Simulation summary

* Ca3MgAg2 (space group P4/mmm): LDA (remark: doubtful: it includes the strain energy of another functional's geometry) formation energy -0.2 eV/atom
* TiO2 (titanium(IV) oxide) (space group C2/m): r2SCAN lowest optical phonon at the zone centre (negative if imaginary) 139.3 cm⁻¹
* L12 PtNi3 (space group Pm-3m), +1% biaxial strain in the (110) plane: PBEsol+DMFT largest lasting moment of a d shell in the paramagnet 0.340 μB, largest instantaneous moment of a d shell 1.058 μB, mass enhancement of the quasiparticles 2.054
* scheelite-type zirconium orthogermanate, external pressure of 10 GPa: PBEsol bulk modulus 267 GPa; vs lab value: ZrGeO4 (I41/a): bulk modulus = 238 GPa (high-pressure angle-dispersive powder X-ray diffraction)
* Cs2Cd2SnTe4 (space group C2/m), uniaxial [100] strain of -3%: HISS theoretical band gap 1.9 eV
* Ag2AuCu (space group P4/mmm): PBEsol phonon-limited resistivity at 300 K 3 μΩ cm
* Ta5Ru (space group Cmmm): BEEF-vdW volume 17 Å³/atom
* Te2Se (space group R3m): HSE06+D3(BJ) theoretical band gap 0.7 eV
* AgSnGaF6 (space group P3), under biaxial strain of +3% in the (0001) plane, other dimensions fixed: RS-DDH theoretical smallest direct gap 6.607 eV
* AgGa2AsTe2 (space group I-4m2): HSE06 theoretical smallest direct gap 0.650 eV, hole mass (harmonic mean over directions) 0.155 m_e
* TiAs2S6 (space group R3), +0.75% biaxial strain in the (0001) plane: rVV10 theoretical band gap 1.2 eV
* NbMo5PtCu (space group Pmm2): PBEsol (remark: without LO-TO splitting) highest zone-center phonon frequency 305 cm-1
* IrNiSi2 (space group Pmc21): rev-vdW-DF2 volume 13 Å³/atom
* Ba2Zn3 (space group P-3m1): vdW-DF-cx formation energy -0.1 eV/atom
* Ca3Al2S6 (space group R3): r2SCAN (remark: without LO-TO splitting) highest zone-center phonon frequency 498 cm-1
* Mg2SiO4 (dimagnesium silicate) (space group Fd-3m), under biaxial strain of -3.6% in the (001) plane, other dimensions fixed: HSE06 theoretical band gap 7.7 eV; vs lab value: unstrained Mg2SiO4 (forsterite, Pnma): band gap = 8.7 eV (300 K, normal-incidence specular reflectance)
* AgErS2 (space group R-3m), on the lattice of KErS2: HSE06 net magnetic moment 0.8 μB/atom
* KIn2Cu3P2 (space group R-3m), same cell size and shape as KNa2Cu3P2: r2SCAN lowest optical phonon at the zone centre (negative if imaginary) 51.35 cm⁻¹
* BaCd2Sb (space group P4mm): HISS elastic constant C44 10.13 GPa
* CaSnTe2 (space group R-3m): GW (G0W0 from r²SCAN) theoretical band gap 1.6 eV
* LiAu5Al (space group P4/mmm): PBEsol volume 17 Å³/atom
* AuSnSb (space group P3m1), external pressure of 3 GPa: r2SCAN volume 24 Å³/atom
* MgVI4 (space group R-3m), uniaxial [11-20] strain of +1.2%: PBE0 net magnetic moment 0.5 μB/atom
* CsAgMgTe2 (space group I-4m2), uniaxial [100] strain of -1.5%: r2SCAN static dielectric constant 10
* Y2Cu2In (space group Immm): PET-OMat-S (machine-learned potential) shear modulus (Hill average) 30.48 GPa, Young's modulus (Hill average) 80.14 GPa, Poisson's ratio (Hill average) 0.315, longitudinal speed of sound in a polycrystal 4.149 km/s, transverse speed of sound in a polycrystal 2.158 km/s, elastic Debye temperature 259.4 K
* Bi3O4I (space group P4/mmm): LDA elastic Debye temperature 258.1 K
* In2TlAl2Sb5 (space group Imm2), at 3 GPa: HSE06 theoretical smallest direct gap 0.848 eV
* rock-salt MgSe (space group Fm-3m): r2SCAN mean lattice thermal conductivity at 300 K 12.13 W/(m K), mean lattice thermal conductivity at 300 K with a single isotope of each element 12.53 W/(m K)
* SrZrF6 (strontium hexafluorozirconate) (space group Fm-3m): DD-RSH-CAM theoretical band gap 14.1 eV
* NaIrF6 (space group R-3), uniaxial [1-100] strain of -1.5%: PBEsol lowest optical phonon at the zone centre (negative if imaginary) 53.00 cm⁻¹
* RhIn2 (space group P4/mmm): r2SCAN volume 21 Å³/atom
* CoAl7 (space group Fm-3m): PBEsol density of states within about 0.2 eV of the Fermi level 0.530 states/eV per atom